Simulation summary

## Cd3S2Se (R3m)
r2SCAN+SOC results
E<sub>f</sub>: -0.80 eV/atom

## GaAlB2P4 (P3m1)
rVV10 results
harmonic mean of the directional hole effective masses: 0.375 mₑ

## Mn3FePt4 (P4/mmm)
HSE06 hybrid DFT results
remark: not the ground state; doubtful: it includes the strain energy of another functional's geometry
E<sub>f</sub>: -0.67 eV/atom

## MnNb<sub>2</sub>S<sub>4</sub>Se<sub>2</sub> (P3m1, trigonal), spin-restricted
rev-vdW-DF2 results
remark: doubtful: it includes the strain energy of another functional's geometry
energy relative to the FM-initialized state: 44.54 meV per Mn atom

## AlB2-type ZrB2 (P6/mmm), +1% uniaxial strain along [0001]
MS-PBEl results
density of electronic states g(E) within roughly 0.2 eV on either side of the Fermi level: 0.105 states/eV per atom
E<sub>strain</sub>: 1.127 meV atom⁻¹
σ<sub>uniaxial</sub> (tensile > 0): 3.756 GPa

## Zr<sub>3</sub>Ti<sub>5</sub>Si<sub>8</sub> (Pm, monoclinic)
HSE06 hybrid DFT results
remark: doubtful: it includes the strain energy of another functional's geometry
E<sub>f</sub>: -0.88 eV/atom

## ZrFeCo<sub>4</sub> (F-43m, cubic), -3.6% (001) biaxial strain, out-of-plane dimension fixed
DFT-LDA results
magnetic moment: 1.05 μB per atom

## dimanganese nitride (P-31m, trigonal), magnetic moments in a 120° arrangement
HSE06 hybrid DFT results
largest on-site spin moment: 3.431 μB
measured: Mn2N (orthorhombic, Pbcn): ordered moment = 1.6 μB (for Mn, 120 K)

## LaZnGa<sub>3</sub> (I-4m2, tetragonal), shear strain of +3.6% between the [100] and [001] directions
r2SCAN meta-GGA results
mean nearest-neighbor separation: 2.662 Å
minimum first-shell distance around La: 3.266 Å
longest La–X distance (X = first-shell neighbor): 3.548 Å

## Ta<sub>3</sub>B<sub>4</sub> (Immm, orthorhombic)
rev-vdW-DF2 results
calculated band-gap energy: 0.00 eV

## RbPbBi (P63mc)
N12 results
remark: without LO-TO splitting
maximum zone-center phonon frequency (no LO-TO splitting): 114 1/cm

## Nb4FeIr3 (I4/mmm)
r2SCAN meta-GGA results
E<sub>f</sub>: -0.33 eV/atom

## CrRh4CuAl2 (P4/mmm)
GGA-PBEsol results
E<sub>f</sub>: -0.55 eV/atom

## Hf<sub>2</sub>NbS<sub>3</sub>Te<sub>3</sub> (P3m1, trigonal), under biaxial strain of -2% in the (0001) plane
DFT-LDA results
calculated band-gap energy: 0.00 eV

## V<sub>5</sub>C<sub>3</sub>P<sub>2</sub> (R-3m, rhombohedral), lattice fixed to that of Ti<sub>5</sub>C<sub>3</sub>P<sub>2</sub>
HSE06 hybrid DFT results
calculated band-gap energy: 0.00 eV

## chromium(II) oxide (P4<sub>2</sub>/mmc, tetragonal), under biaxial strain of -2.4% in the (001) plane
DFT-LDA results
largest on-site spin moment: 2.398 μB
E<sub>strain</sub>: 4.738 meV atom⁻¹
mean in-plane stress σ<sub>∥</sub> (positive = tensile): -3.209 GPa

## rhombohedral KNbO3 (R3m), -1.5% biaxial strain in the (11-20) plane
DD-RSH-CAM results
calculated band-gap energy: 4.63 eV

## mercury telluride (P6<sub>3</sub>/mmc, hexagonal), under 2 GPa pressure
WC results
density of electronic states g(E) within roughly 0.2 eV on either side of the Fermi level: 0.501 states/eV per atom
Fermi-surface average of v<sub>F</sub>: 3.792 10⁵ m/s

## SrMnF6 (P312)
MACE-MPA-0 (machine-learned potential) results
atomic volume: 16.1 A^3/atom

## TiTaIrNi<sub>5</sub> (Pmm2, orthorhombic)
PET-OMat-S (machine-learned potential) results
bulk modulus K: 215 GPa

## Ba<sub>2</sub>NiPdO<sub>6</sub> (R3, rhombohedral)
HSE06 hybrid DFT results
atomic volume: 14.5 A^3/atom

## KCdCO3H (P-6m2)
r2SCAN meta-GGA results
cell parameter a: 5.293 Å
unit-cell parameter c: 3.857 Å
density ρ: 3.771 g/cm^3
mean nearest-neighbor separation: 1.661 Å

## Au<sub>2</sub>TeBr<sub>6</sub> (R-3, rhombohedral)
RS-DDH results
calculated band-gap energy: 2.12 eV

## KYCl<sub>2</sub>Br<sub>2</sub> (R3m, rhombohedral)
r2SCAN meta-GGA results
harmonic mean of the directional hole effective masses: 1.180 mₑ

## Al3PtAu2 (P4/mmm)
WC results
density of electronic states g(E) within roughly 0.2 eV on either side of the Fermi level: 0.276 states/eV per atom

## tin monoxide (Pmn2<sub>1</sub>, orthorhombic), under biaxial strain of -1.5% in the (100) plane
rev-vdW-DF2 results
atomic volume: 18.5 A^3/atom
measured: unstrained SnO (P4/nmm): volume = 17.46 Å³/atom (diffraction)

## rock-salt GaN (Fm-3m), -0.75% biaxial strain in the (110) plane
GFN1-xTB (tight binding) results
E<sub>strain</sub>: 0.868 meV atom⁻¹
mean in-plane stress σ<sub>∥</sub> (positive = tensile): -1.752 GPa

## Ag<sub>3</sub>In (I4/mmm, tetragonal), ε = +1.6% along [001], all other strain components zero
MS2 results
density of electronic states g(E) within roughly 0.2 eV on either side of the Fermi level: 0.301 states/eV per atom
Fermi-surface average of v<sub>F</sub>: 12.39 10⁵ m/s

## Nb<sub>2</sub>Sn<sub>2</sub>S<sub>7</sub>Se (P3m1, trigonal)
DFT-LDA results
density of electronic states g(E) within roughly 0.4 eV on either side of the Fermi level: 0.501 states/eV per atom

## Cu<sub>2</sub>GeSb<sub>2</sub> (I-42d, tetragonal)
GGA-PBEsol results
E<sub>f</sub>: 0.31 eV/atom

## Hf2VS2Se4 (P-3m1), +1.6% uniaxial strain along [0001], other dimensions held
v2-sregTM results
density of electronic states g(E) within roughly 0.2 eV on either side of the Fermi level: 0.233 states/eV per atom
spin polarization around the Fermi energy: 80.88 %
largest on-site spin moment: 1.267 μB

## HgGaCl<sub>4</sub> (P-1, triclinic)
r2SCAN+D3(BJ) results
atomic volume: 26.8 A^3/atom